Compound & Space group & Case & Functional & Remark & Result & experimental value \\
\hline
VO(AsO$_{4}$) & P4/n & - & r2SCAN+rVV10 & - & V/N 11.7 Å³ per atom & VO(AsO4) (P21/c): volume 11.92 Å³/atom (298 K, diffraction) \\
LaSb$_{2}$ (110) & I4/mmm & - & r2SCAN+rVV10 & - & WF 3.88 eV & - \\
LaIrSn (10$\bar{1}$0) & P$\bar{6}$2m & - & PBE & - & WF 2.83 eV & - \\
YN & P6$_{3}$/mmc & - & r2SCAN & - & net magnetic moment μ 0.00 μB/atom & - \\
NaTaO$_{2}$ & P6$_{3}$/mmc & $\mathrm{H_{i}}$ center & the study of a defect (r2SCAN+rVV10, against HSE06's band edges) & - & ΔE$_{f}$ of the defect at midgap under optimal growth conditions for its formation 2.67 eV & - \\
Σ5(210) symmetric tilt grain boundary of Cu with segregated B and Mo & - & - & PBE & - & GB energy -0.856 J/m2; interfacial separation energy 2.93 J/m2; weakest-bound solute segregation energy -1.93 eV; GB expansion 0.919 Å & - \\
CuHgCl$_{3}$ & C222$_{1}$ & - & r2SCAN+rVV10 & - & V/N 24.4 Å³ per atom & - \\
FeCoAs$_{2}$ & Pmn2$_{1}$ & - & r2SCAN & - & V/N 13.4 Å³ per atom & - \\
2 µm thick silicon with 1 × 10¹⁵ cm⁻³ background doping and Te–Ga centers & - & - & drift-diffusion with capture rates from HSE06-corrected PBE levels and PBE couplings & - & log₁₀ of the current density under dark conditions -22.2 A/cm² & - \\
Li$_{3}$Ir$_{4}$Ga$_{8}$ & Pm$\bar{3}$m & - & r2SCAN & - & net magnetic moment μ 0.00 μB/atom & - \\
Ge:Ga (N_Ga = 10^19.84 cm⁻³, T$_{growth}$ = 880 °C) & - & - & VASP (PBEsol with hybrid band edges) & in holes, at the solubility limit & doping limit in cm⁻³ (log10) 20.65 & - \\
MgMoO$_{4}$·H$_{2}$O & Fddd & - & r2SCAN & - & ΔE$_{f}$ -1.95 eV per atom & - \\
Cu$_{3}$PaS$_{4}$ & P$\bar{4}$3m & - & r2SCAN+rVV10 & - & D$_{calc}$ 5.04 g/cm³; formation energy with respect to competing phases 428 meV per atom; E$_{coh}$ 4.45 eV per atom & - \\
Sn in Al26Ga22N48 at +1% strain & - & - & HSE (32% exact exchange) & - & ΔE$_{mix}$ (unstrained binary reference) 8 meV per cation & - \\
GaSb:Zn (N_Zn = 10^18.1 cm⁻³, T$_{growth}$ = 675 °C, anion share = 0.5) & - & - & VASP (PBEsol) & in holes, at the solubility limit & doping limit in cm⁻³ (log10) 20.68 & - \\
GaTeCl (010) & Pnnm & - & vdW-DF-cx & - & VBM depth below vacuum 6.50 eV & - \\
Sr$_{2}$SF$_{2}$ & P$\bar{3}$m1 & - & HSE06 & - & calculated bandgap 4.62 eV & - \\
GaN:Mg (N_Mg = 10^15.5 cm⁻³, T$_{growth}$ = 1150 °C, anion share = 0.8) & - & - & VASP (PBEsol) & - & acceptor level E$_{A}$ 0.218 eV & - \\
PtCu & Pm-3m & - & r2SCAN & - & net magnetic moment μ 0.00 μB/atom & - \\
H$_{2}$N-Si-Si-CH$_{3}$ dimer structure & - & - & r2SCAN ΔSCF with a full core hole & - & nitrogen 1s binding-energy shift ΔE$_{B}$ 0.04 eV; Si 2p binding energy shift of the left atom 0.57 eV; Si 2p binding energy shift of the right atom 0.25 eV & - \\
luzonite Ga$_{3}$AlAs$_{4}$ & - & - & r2SCAN+rVV10 & - & D$_{calc}$ 4.93 g/cm³; formation energy with respect to competing phases 3 meV per atom; E$_{coh}$ 3.61 eV per atom & - \\
Ge with 35% Si, doped with 10^19.5 cm⁻³ Ga, grown at 900 °C & - & - & VASP (PBEsol) & - & log₁₀ of the free-hole density n$_{h}$ in cm⁻³ 19.51; chemical-potential supersaturation -0.614 eV & - \\
Ca$_{2}$Ru$_{2}$Al & Cmce & - & r2SCAN & - & V/N 21.1 Å³ per atom & - \\
YBi$_{2}$O$_{4}$Cl & P4/mmm & - & r2SCAN+D4 & - & net magnetic moment μ 0.00 μB/atom & - \\